| crystal | space group | case | method | remark | mean atomic volume [Å³/atom] | experiment |
|---|---|---|---|---|---|---|
| Ni<sub>4</sub>Co<sub>4</sub>As<sub>3</sub>P | I4mm | - | MACE-MPA-0 (machine-learned potential) | - | 12.2 | - |
| Zr2CrMnFe2 | C2/m | - | DFT (r2SCAN) | doubtful | 15.5 | - |
| ZrHfFe<sub>2</sub>Mn<sub>2</sub>Si<sub>4</sub> | C222 | - | DFT (r2SCAN) | - | 14.3 | - |
| GaAl2BP4 | Pmm2 | - | MS0 | - | 18.1 | - |
| Mo<sub>5</sub>Nb<sub>3</sub> | Amm2 | - | DFT (PBEsol) | - | 16.1 | - |
| AlScN<sub>2</sub> | P4/mmm | pressurized to 6 GPa | sX-LDA | - | 9.5 | - |
| Mg2LaNbO6 | I4/m | - | hybrid DFT (HSE06) | - | 13.7 | - |
| ErSeF | P4/nmm | - | SevenNet-0 (machine-learned potential) | - | 17.5 | ErSeF (Pnma): volume 21.06 Å³/atom (diffraction) |